Calculated properties

CuPt-ordered In0.5Ga0.5P, -2.4% biaxial strain parallel to (10-10) by PET-OMat-S+D3(BJ) (machine-learned potential) (remark: without LO-TO splitting) → highest Γ-point phonon frequency 372 cm-1 [measured: unstrained In0.5Ga0.5P (alloy, F-43m): highest zone-centre phonon 372 cm⁻¹ (infrared transmission)]
ordered MgS0.5Se0.5 (P-4m2), +1.2% biaxial strain parallel to (001) by DFT (PBE) (remark: without LO-TO splitting) → highest Γ-point phonon frequency 312 cm-1
PbHgI4 (P3m1) by PET-OMat-S+D3(BJ) (machine-learned potential) (remark: without LO-TO splitting) → highest Γ-point phonon frequency 129 cm-1
1T-TaS2 (P-3m1) by PBE+D3(BJ) (remark: without LO-TO splitting) → highest Γ-point phonon frequency 376 cm-1 [measured: TaS2 (2H, P63/mmc): highest zone-centre phonon 400 cm⁻¹ (Raman spectroscopy)]
Os2Nb (Fd-3m) by DFT (PBEsol) (remark: without LO-TO splitting) → highest Γ-point phonon frequency 264 cm-1
ordered Sc0.8Al0.2N (R-3m) by SevenNet-0+D3(BJ) (machine-learned potential) (remark: without LO-TO splitting) → highest Γ-point phonon frequency 750 cm-1
InGaN2 (R3m) by PET-OMat-S (machine-learned potential) (remark: without LO-TO splitting) → highest Γ-point phonon frequency 621 cm-1
hcp Mo by MACE-MPA-0 (machine-learned potential) (remark: without LO-TO splitting) → highest Γ-point phonon frequency 218 cm-1
CuAu-ordered InGaSb2 (P-4m2) by AM05 (remark: without LO-TO splitting) → highest Γ-point phonon frequency 200 cm-1
ordered Si0.5Ge0.5 (R-3m), -1% biaxial strain parallel to (0001) by GFN1-xTB (tight binding) (remark: without LO-TO splitting) → highest Γ-point phonon frequency 452 cm-1 [measured: Si0.5Ge0.5 (diamond-type random alloy, Fd-3m): highest zone-centre phonon 490 cm⁻¹ (film, 300 K, Raman scattering)]
ordered Mg0.5Zn0.5Se (P3m1), +1.6% biaxial (0001) strain at constant perpendicular cell length by DFT (PBEsol) (remark: without LO-TO splitting) → highest Γ-point phonon frequency 280 cm-1
tetragonal WSi2 (I4/mmm), -3.6% uniaxial strain along [001], other dimensions held by PET-MAD-S 1.6 (machine-learned potential) (remark: without LO-TO splitting) → highest Γ-point phonon frequency 501 cm-1 [measured: WSi2 (I4/mmm): highest zone-centre phonon 450 cm⁻¹ (film, Raman scattering)]